## ZrPtSe2Te2 (Pm), sheet, 1 layer
PBE+D3(BJ) results
energy of formation: -0.58 eV per atom

## tungstenite (tungsten(IV) sulfide) (P6$_{3}$/mmc), freestanding sheet, 2 ML
rev-vdW-DF2 results
ionization potential: 5.55 eV
experiment: WS2 (R3m): ionisation energy 5.74 eV (film, 1 layer)

## YLiSi (P-62m), (10-10) surface, 6.0 Å film
optB88-vdW results
surface energy: 1.45 J/m²

## orthorhombic PtPd$_{3}$S$_{4}$ (Fmmm)
DFT (PBEsol) results
calculated band gap: 0.00 eV

## alpha-beryllium dichloride, neutral Be vacancy, supercell of 30 atoms, under beryllium-rich conditions
r2SCAN+D3(BJ) results
defect formation energy: 6.54 eV

## tetragonal burnt lime (I4/mmm), neutral H interstitial, biaxially strained by +3% in the (001) plane, cell of 32 atoms
DFT (PBE) results
calculated widest gap near the Fermi level: 3.239 eV
calculated gap between filled and empty levels: 0.000 eV
experiment: undoped CaO (rocksalt, Fm-3m): band gap 6.9 eV

## BiSbTe$_{3}$, neutral Te on the Bi site in a sheet, calculated in a cell of 35 atoms
HSE03 results
calculated widest gap near the Fermi level: 0.743 eV
calculated gap between filled and empty levels: 0.000 eV
net spin moment of the cell: 1 μB
largest spin moment on one atom: 0.077 μB

## cassiterite (tin(IV) oxide)
rigid-ion Morse (force field) results
volume: 12.0 Å³ per atom
experiment: volume 11.92 Å³/atom (diffraction)

## tetragonal Co$_{2}$SrAs$_{2}$(101) surface (I4/mmm), 3.8 Å thin film
r2SCAN meta-GGA results
remark: doubtful: it includes the strain energy of another functional's geometry
surface energy: 0.90 J/m²

## tetragonal osmium(IV) oxide(100) surface (P4$_{2}$/mnm), 6.7 Å thin film
DFT (PBEsol) results
mean distance to the nearest neighbour: 1.936 Å
distance between the film's outermost nuclei: 6.465 Å
shortest distance between two atoms: 1.928 Å

## tetragonal FeAgAs(001) surface (P4/nmm), 12.0 Å thin film
DFT (PBEsol) results
remark: doubtful
work function: 3.65 eV

## HgZnTe2 (R3m), neutral Zn vacancy, under +2.4% of biaxial strain in the (0001) plane ({111} on the underlying cubic axes), 28-atom cell, from the pure elements
PET-OMat-S+D3(BJ) (machine-learned potential) results
defect formation energy: 1.70 eV